[DFT (PBEsol)] FeTi2Si2 (Immm): volume = 13.5 Å³/atom
[r2SCAN+rVV10] C15Bi2O15W3 (P-1), at p = 2 GPa: lattice constant a = 6.530 Å, lattice constant b = 10.32 Å, lattice constant c = 16.29 Å, density = 4.421 g/cm³, mean distance to the nearest neighbour = 1.316 Å, shortest distance from O to its first shell of neighbours = 1.142 Å [lab value: C15Bi2O15W3 (P-1): a = 6.927, b = 10.853, c = 17.25 Å (X-ray diffraction, on the paper's own axes)]
[HSE06 hybrid DFT] ordered Ta0.4Nb0.6 (I4/mmm), lattice fixed to that of Ta2Mo3: calculated band gap = 0.00 eV
[MS-B86bl] Nb3CrC2N2 (P3m1): magnetic moment = 0.27 μB/atom
[DFT (PBEsol)] Y2RuNiGe4 (Amm2): formation energy = -0.69 eV/atom
[AM05] RbCuCaS2 (Cmme): formation energy = -1.12 eV/atom
[r2SCAN+D3(BJ)] beta-gallium(II) sulfide (P63/mmc): volume = 21.4 Å³/atom [lab value: volume 21.57 Å³/atom (diffraction)]
[DFT (PBEsol)] Sr2LuInTe4 (P2/m), at p = 3 GPa: reflectance at 589 nm = 33.78 %, refractive index at 589 nm = 3.500, extinction coefficient at 589 nm = 0.944, refractive index at 193 nm = 1.213, extinction coefficient at 193 nm = 2.108
[vdW-DF2] Mg2GaSbN4 (Pm) (remark: doubtful: it includes the strain energy of another functional's geometry): energy relative to the Pmn21 order = 61.74 meV/atom
[EV93] C8H6Cl4 (P-1), on the lattice of C8H6Br4 (remark: doubtful): hole mass (harmonic mean over directions) = 4.917 m_e
[r2SCAN meta-GGA] ordered ScSi1.5Ge0.5 (Pm): mean distance from the Si site to its 12 nearest neighbours = 2.984 Å
[HISS+SOC] Ag2Au5 (R-3m): calculated band gap = 0.00 eV
[DFT (PBEsol)] CuIn3 (Pm-3m): density of states within about 0.2 eV of the Fermi level = 0.446 states/eV per atom, mean Fermi velocity = 12.57 10⁵ m/s
[DFT (PBEsol)] Mg3In2Ge3 (Immm): density of states within about 0.2 eV of the Fermi level = 0.425 states/eV per atom
[r2SCAN meta-GGA] tetragonal platinum(II) sulfide, ε_biax = +1.5% in the (001) plane (remark: without LO-TO splitting): highest zone-center phonon = 470 cm-1
[r2SCAN meta-GGA] titanium(III) sulfide (R-3c): density of states within about 0.2 eV of the Fermi level = 0.623 states/eV per atom
[r2SCAN+D3(BJ)] Hf2PdS6 (P-1): electron effective mass = 0.60 m_e
[MACE-MPA-0 (machine-learned potential)] Au3TaTe4 (P-42m), ε_biax = -1% in the (001) plane (remark: doubtful: it relaxed to a cell whose proportions differ from the given one's by over 8%): volume = 30.7 Å³/atom
[r2SCAN meta-GGA] BaCuAg2In (I4mm): calculated band gap = 0.00 eV
[PET-OMAD-S (machine-learned potential)] AuZnInSe3 (P1): volume = 25.5 Å³/atom
[DFT (PBEsol)] Fe4IrCoSi2 (P-4m2): density of states within about 0.2 eV of the Fermi level = 0.465 states/eV per atom, spin polarisation near the Fermi level = 4.47 %, largest spin moment on one atom = 2.650 μB, orbital moment of the most magnetic element = 0.037 μB
[MVS] tristrontium tungstate (C2/m), (010) biaxial strain, ε∥ = +2%, ε⊥ = 0: electron effective mass = 1.01 m_e
[MS-B86bl] ZnTe (F-43m), +3.6% shear strain between [110] and [001]: hole mass (harmonic mean over directions) = 0.209 m_e, energy relative to the unstrained cell = 3.893 meV/atom, shear stress = 1.092 GPa [lab value: unstrained ZnTe (F-43m): hole mass 0.6 m_e (300 K)]
[DFT (PBEsol)] CsRb2Au3Sb2 (R-3m): bulk modulus = 20 GPa